Our DFT code (PBEsol) gives SiO2: α-quartz with 2 O removed, structure a41e7a an energy from the start of -0.04 eV.

HSE06, with the vacuum from r²SCAN+rVV10 gives Tl2Cu3AlSe4 (001) (space group No. 132) an ionisation energy by HSE06 of 3.90 eV and an electron affinity by HSE06 at the most stable face of 2.55 eV.

vdW-DF3-opt2 predicts that Th3N2S2F2 (space group No. 107) has a volume of 17.7 Å³ per atom.

VASP (PBEsol) predicts that GaAs grown in a hydrogen ambient (10^−0.5 bar, 575 °C, anion share 0.65) with Be at a doping level of 10^19.5 cm⁻³ and given a post-growth anneal at 575 °C has a log10 of the holes per cm³ of 19.50, an acceptor level of 0.0202 eV, a log10 of the compensating charge per cm³ of 12.82, a log10 of the solubility per cm³ of 20.62 and a supersaturation of -0.497 eV.

r2SCAN predicts that vanadium arsenide (space group No. 63) has a net magnetic moment of 0.00 μB per atom.

r2SCAN gives Sm3Lu6Pd6H (space group No. 146) (non-spin-polarized) a volume of 22.1 Å³ per atom.

When PtTl2 (I4/mcm) is measured, the volume is 21.58 Å³/atom (diffraction). r²SCAN+rVV10 predicts that PtTl2 (space group Fm-3m) has a volume of 24.0 Å³ per atom.

PBE predicts that the TiRu (B2) system at a degree of Ru richness of 0.02 has a mean surface energy of 1.87 J/m² and a spread of the work function of 134 meV.

r2SCAN predicts that CoNiP (space group No. 62) has a density of 7.75 g/cm³, an energy above competing phases of -20 meV/atom, a cohesive energy of 4.76 eV/atom and a states at Fermi level of 0.25 per eV per atom.

effective-mass theory with HSE06 parameters and dopant level predicts that InP containing 2×10¹⁴ Be atoms/cm³ and strained by +0.6% (remark: the next with an even envelope) has a splitting to the next level of 25.1 meV.

Our DFT code (PBEsol) gives HfO2: the (−111) surface of monoclinic HfO2 with 1 C, 2 F and 3 H added, structure 5a018b an energy from the start of -6.09 eV.

r2SCAN predicts that FeNiP (space group P-62m) has a largest atomic moment of 2.63 μB, a magnetisation of 0.00 T, a size of the spin polarisation at Fermi level of 0.0 % and a lead of parallel spins over the best other order of -65 meV per magnetic atom.

PBE predicts that AuVS2 (space group No. 187) has a formation energy of -0.72 eV per atom.

r2SCAN predicts that Y3Zr7Si6 (space group No. 189) has a net magnetic moment of 0.00 μB per atom.

r²SCAN+rVV10 gives KLaAsCl (space group No. 123) a volume of 29.5 Å³ per atom.

Our DFT code (r²SCAN) gives SnO grown in a hydrogen ambient (10^0 bar, 280 °C, anion share 1) with Na at a doping level of 10^17 cm⁻³ (remark: hydrogen from H2 or its compound with the anion, whichever gives it the lower chemical potential) a log10 of the holes per cm³ of 19.35, an acceptor level of 0.0606 eV, a log10 of the solubility per cm³ of 19.03 and a supersaturation of -0.244 eV.

r²SCAN+rVV10 gives CsRaPt4 (space group F-43m) a volume of 21.6 Å³ per atom.

Experimentally, NiGa (Pm-3m) has a formation enthalpy of -89.7 kJ/mol (give or take 0.02, by high-temperature direct synthesis calorimetry). r2SCAN predicts that NiGa (space group No. 191) has a formation energy of -0.40 eV per atom.

r²SCAN with broken-symmetry determinants gives the OV⁰ defect in cubic SiC at a strain of (+2, +2, −1)% a zero-spin state above the triplet of 0.17 eV.

r2SCAN predicts that Rb2Pt3S4 (space group No. 69) has a calculated band gap of 1.62 eV.

r²SCAN+rVV10 gives Ti3InN (space group No. 221) a largest atomic moment of 0.37 μB, a magnetisation of 0.00 T, a size of the spin polarisation at Fermi level of 0.0 % and a lead of parallel spins over the best other order of -7 meV per magnetic atom.

r²SCAN+rVV10 gives Hg2Br2ClF (space group No. 8) a mean electron effective mass of 0.46 electron masses.

r2SCAN predicts that Ag2U2O7 (space group Imma) has a formation energy of -2.38 eV per atom.

PBE predicts that AcPo (space group No. 225) has a net magnetic moment of 0.00 μB per atom.